First-principles data

Compound; Symmetry; System; Functional; Remark; Result; measured
CdHgSTe; R3m, No. 160; Sb_Te defect, 1 of 7 replaced; PBEsol; -; "unit-cell edge length a 4.336 Å; unit cell dimension c 21.68 Å; mean dopant–neighbour distance over the 4 closest atoms 2.717 Å; volume change per atom -0.371 %"; -
LiCr3O8; Pnnm, No. 58; Mg_Li defect, 1 of 4 replaced; r2SCAN; not the ground state; "unit-cell edge length a 6.204 Å; lattice parameter b 8.211 Å; unit cell dimension c 5.453 Å; mean dopant–neighbour distance over the 6 closest atoms 2.076 Å; volume change per atom -0.107 %"; -
BaTiO3; Amm2, No. 38; Cl_O defect (next to 1 Ti), +0.5% equibiaxial strain parallel to (001), Cl doping level 16.7%; PBE; -; "unit-cell edge length a 4.002 Å; lattice parameter b 5.839 Å; unit cell dimension c 6.231 Å; mean separation between the doped site and its nearest neighbour (NN) 2.429 Å; volume change per atom 6.515 %"; -
Al2SeS; P-6m2, No. 187; As_Se defect, 1 of 8 replaced; PBE+D3(BJ); -; "unit-cell edge length a 3.655 Å; unit cell dimension c 15.76 Å; mean dopant–neighbour distance over the 3 closest atoms 2.409 Å; volume change per atom -0.712 %"; -
CuMg; Pm-3m, No. 221; -; r2SCAN; -; unit-cell edge length a 3.117 Å; -
In4Ga3AlN8; P3m1, No. 156; Sn_In defect (site 2 of 4), 1 of 12 replaced; r2SCAN; -; "unit-cell edge length a 3.352 Å; unit cell dimension c 22.04 Å; mean dopant–neighbour distance over the 4 closest atoms 2.074 Å; volume change per atom 0.300 %"; -
rock-salt YO; -; -; PBE; -; "unit-cell edge length a 4.822 Å; volumetric mass density 6.216 g/cc; average distance from each atom to its closest neighbor 2.411 Å; minimum atomic pair distance r_min 2.411 Å"; a = 4.878 Å (powder, XRD refinement)
In3AsSb2; Cmc21, No. 36; -; PBE; -; "unit-cell edge length a 5.921 Å; lattice parameter b 6.274 Å; unit cell dimension c 18.00 Å; volumetric mass density 6.586 g/cc; average distance from each atom to its closest neighbor 2.860 Å; average distance d_avg from Sb to the 6 nearest atoms 3.075 Å"; -
GaSc2Al3N6; Amm2, No. 38; C_N defect (site 1 of 6), 1 of 12 replaced; PBEsol; -; "unit-cell edge length a 4.318 Å; lattice parameter b 4.318 Å; unit cell dimension c 12.48 Å; mean dopant–neighbour distance over the 6 closest atoms 2.149 Å; volume change per atom 1.152 %"; -
AlPS4; P222, No. 16; -; PBE+D3(BJ); -; "unit-cell edge length a 5.637 Å; lattice parameter b 5.640 Å; unit cell dimension c 9.200 Å"; a = 5.61, b = 5.67, c = 9.05 Å (diffraction, on the paper's own axes)
Si2SnGe; P-4m2, No. 115; Ga_Ge defect, 1 of 8 replaced; r2SCAN; -; "unit-cell edge length a 4.079 Å; unit cell dimension c 5.808 Å; mean dopant–neighbour distance over the 4 closest atoms 2.433 Å; volume change per atom 0.003 %"; -
WMoO6; Pmn21, No. 31; Cl_O defect (site 4 of 6), doped with 4.17% chlorine; rev-vdW-DF2; -; "unit-cell edge length a 3.787 Å; lattice parameter b 15.77 Å; unit cell dimension c 3.745 Å; mean dopant–neighbour distance over the 2 closest atoms 2.451 Å; volume change per atom 9.779 %"; -
Cr5P4I4; P3m1, No. 156; Te_I defect (3-fold site), 1 of 8 replaced; PBEsol; -; "unit-cell edge length a 7.238 Å; unit cell dimension c 5.880 Å; mean dopant–neighbour distance over the 3 closest atoms 2.676 Å; volume change per atom -1.037 %"; -
Ni4GeSi3; R3, No. 146; Pd_Ni defect (next to 1 Ge, 6 Ni and 6 Si), doped with 6.25% palladium; PBEsol; -; "unit-cell edge length a 6.387 Å; unit cell dimension c 7.969 Å; mean dopant–neighbour distance over the 13 closest atoms 2.661 Å; volume change per atom 1.643 %"; -
β-cristobalite SiO2; I-42d, No. 122; +1% biaxial strain in the (001) plane; PBE; -; "unit-cell edge length a 5.092 Å; unit cell dimension c 7.336 Å"; unstrained SiO2 (β-cristobalite, I-42d): a = 5.07, c = 7.17 Å
InN; F-43m; Pb substituting for In, 1 in 16; PBEsol; -; "unit-cell edge length a 5.010 Å; mean dopant–neighbour distance over the 4 closest atoms 2.217 Å; volume change per atom 1.235 %"; -
face-centered cubic Ni; -; -; PBEsol; -; "unit-cell edge length a 3.463 Å; volumetric mass density 9.388 g/cc; average distance from each atom to its closest neighbor 2.449 Å; average distance d_avg from Ni to the 12 nearest atoms 2.449 Å"; a = 3.524 Å (fcc), density 8.9 g/cm³ (fcc, 298 K)
Ge7Sn; P3m1, No. 156; +3% biaxial strain in the (0001) plane; PBE; -; "unit-cell edge length a 4.279 Å; unit cell dimension c 13.47 Å"; -
413 MAX phase Ti4AlN3; -; -; PBEsol; -; "unit-cell edge length a 2.965 Å; unit cell dimension c 23.25 Å"; a = 2.99, c = 23.37 Å
WMoC2; Pmm2, No. 25; P_C defect (next to 4 Mo and 2 W), doped with 6.25% phosphorus; PBEsol; -; "unit-cell edge length a 2.841 Å; lattice parameter b 2.919 Å; unit cell dimension c 5.049 Å; mean dopant–neighbour distance over the 6 closest atoms 2.299 Å; volume change per atom 2.475 %"; -
MoPtTe4; P-6m2; Fe substituting for Mo, 1 in 4; rVV10; -; "unit-cell edge length a 3.758 Å; unit cell dimension c 13.17 Å; mean dopant–neighbour distance over the 6 closest atoms 2.714 Å; volume change per atom -0.465 %"; -
MgZn2SeTe2; Cm, No. 8; -; r2SCAN; -; "unit-cell edge length a 15.90 Å; lattice parameter b 4.290 Å; unit cell dimension c 10.24 Å; angle between the a and c axes of the conventional cell 105.4 °"; -
CuPt-ordered InGaAs2; R3m, No. 160; -; PBE; -; "unit-cell edge length a 4.221 Å; unit cell dimension c 20.73 Å; volumetric mass density 5.208 g/cc; average distance from each atom to its closest neighbor 2.537 Å; minimum atomic pair distance r_min 2.484 Å"; -
Ba2H3NO6; P-62m; Y substituting for Ba, 1 in 4; PBEsol; -; "unit-cell edge length a 6.631 Å; unit cell dimension c 3.665 Å; mean dopant–neighbour distance over the 15 closest atoms 2.586 Å; volume change per atom -9.671 %"; -
Ga4PbSi; R3m, No. 160; Sn_Ga defect (site 3 of 4), doped with 25% tin; PBEsol; -; "unit-cell edge length a 3.771 Å; unit cell dimension c 32.34 Å; mean dopant–neighbour distance over the 7 closest atoms 3.139 Å; volume change per atom 6.530 %"; -
Cu2SnMoS6; R3, No. 146; -; PBE; -; "unit-cell edge length a 6.270 Å; unit cell dimension c 17.31 Å"; -
PtPdS4; -; sheet; PBEsol; -; "unit-cell edge length a 3.523 Å; lattice parameter b 6.098 Å; thickness excluding van der Waals radii 2.454 Å"; -
Mo4Se5S3; Cm, No. 8; Sb_Mo defect (site 2 of 4), 1 of 8 replaced; r2SCAN+D3(BJ); -; "unit-cell edge length a 25.95 Å; lattice parameter b 3.323 Å; unit cell dimension c 5.770 Å; mean dopant–neighbour distance over the 6 closest atoms 2.631 Å; volume change per atom 3.756 %"; -
α-Cr2O3; -; Cl_O defect, 1 of 24 replaced; PBEsol; -; "unit-cell edge length a 4.882 Å; unit cell dimension c 13.89 Å; mean dopant–neighbour distance over the 4 closest atoms 2.207 Å; volume change per atom 2.697 %"; -
NiS2; Pnma, No. 62; -; PBE; -; "unit-cell edge length a 9.306 Å; lattice parameter b 3.618 Å; unit cell dimension c 5.539 Å; volumetric mass density 4.374 g/cc; average distance from each atom to its closest neighbor 2.165 Å; minimum atomic pair distance r_min 2.104 Å"; NiS2 (Pa-3): density 4455 kg/m³
AlCu; R-3m, No. 166; Mn_Cu defect, 1 of 16 replaced; LDA; -; "unit-cell edge length a 2.718 Å; unit cell dimension c 12.09 Å; mean dopant–neighbour distance over the 12 closest atoms 2.634 Å; volume change per atom -0.487 %"; -
In6PAs5; P2, No. 3; Si_As defect (site 3 of 3), 1 of 10 replaced; LDA; -; "unit-cell edge length a 5.993 Å; lattice parameter b 5.983 Å; unit cell dimension c 9.486 Å; mean dopant–neighbour distance over the 4 closest atoms 2.542 Å; volume change per atom -0.563 %"; -